First-principles data

TaNbC2 [C2/m]; PET-OMAD-S (machine-learned potential); ΔH_f: -0.66 eV per atom
Bi3SbTe6 [Cm]; PET-OMAD-S+D3(BJ) (machine-learned potential); volume: 31.1 Å³/atom
Cs2HgTeS [Pmc2_1]; PET-MAD-S 1.6 (machine-learned potential); volume: 42.8 Å³/atom
L12 AgPt3 (111) surface, 4.5 Å thick film; RPBE; mean density of states in a window of roughly ±0.2 eV centred on E_F: 1.242 states/eV per atom
TaTi3Si4 [Pmmm], neutral H interstitial (H_i), supercell size: 32 atoms, reference: pure elements; PET-OMat-S (machine-learned potential); E_form: 0.45 eV
AlGa5Se6, freestanding sheet; PBE (remark: doubtful); ionization energy: 5.77 eV
LuNi2B2C (100) surface [I4/mmm], 6.9 Å thick film; r2SCAN; vacuum work function: 4.30 eV
LiAlO2 (001) surface [P4_12_12], 9.4 Å thick film; PBE; ionization energy: 6.28 eV
HfZrC2 [R-3m], neutral Zr-site vacancy (VZr), supercell size: 28 atoms, reference: pure elements; LDA (remark: doubtful: it includes the strain energy of another functional's geometry); E_form: 9.91 eV
SnSi3O8 [Cmmm], neutral Si-site vacancy (VSi) (site 1 of 2), 24 atoms/cell; PBEsol (remark: doubtful: the moment doesn't fit the electron count, so bands are partly filled on this k-mesh); net spin magnetization integrated over the cell: 3.768 μB; maximum local spin moment: 0.468 μB
WTeS [C2/m], freestanding sheet, 2L; vdW-DF2; hole effective mass (harmonic mean over directions): 1.253 m_e
LiGaO2 [Pna21], (100) surface, 8.1 Å film; PBEsol; surface energy σ: 1.36 J/m2
SnSiO4 [Pmn2_1]; PBE+D3; calculated E_gap: 2.08 eV
LaCe7 [Fm-3m]; PBEsol; crystallographic density D_x: 9.443 g cm⁻³; average nearest-neighbor distance ⟨d_NN⟩: 3.265 Å; unit-cell parameter a: 9.235 Å; average distance from Ce to its 12 nearest neighbors: 3.265 Å; average distance from La to its 12 nearest neighbors: 3.265 Å
SrCaOsH6 [F-43m], Co substituting for Os, 1 in 4; r2SCAN; unit-cell parameter a: 7.386 Å; mean dopant–neighbour distance over the 6 closest atoms: 1.603 Å; volumetric strain based on volume per atom: -1.968 %
Fe3Co2 (0001) surface [R-3m], 12.3 Å thick film; PBE; mean density of states in a window of roughly ±0.2 eV centred on E_F: 0.813 states/eV per atom; near-E_F spin polarization: -65.74 %; maximum local spin moment: 2.629 μB
SnGeSeS3 [Pm]; PBE+D3(BJ); electron effective mass m*: 0.47 m_e
WP2 [C2/m]; PBE; volume: 14.8 Å³/atom; vs expt.: volume = 14.60 Å³/atom (diffraction)
PdNiIn3 [P3m1]; PET-OMat-S (machine-learned potential); ΔH_f: -0.30 eV per atom
InGaAlAs3 [Imm2], (010) surface, 8.2 Å film; PBE+D3; EA: 4.00 eV
Cu2Al3 (10-10) surface [P-3m1], 3.6 Å thick film; PBE; surface energy σ: 1.45 J/m2
Al3P2As (010) surface [Imm2], 11.8 Å thick film; MACE-MPA-0 (machine-learned potential); surface energy σ: 0.86 J/m2
LaSbO4 (010) surface [Pbcn], 6.5 Å thick film; PBEsol; EA: 2.69 eV
Ir2PdNi3Si3 [Amm2]; LDA (remark: doubtful: it includes the strain energy of another functional's geometry); mixing energy relative to PdNiSi and IrNiSi in the P-62m structure: -2.422 meV/atom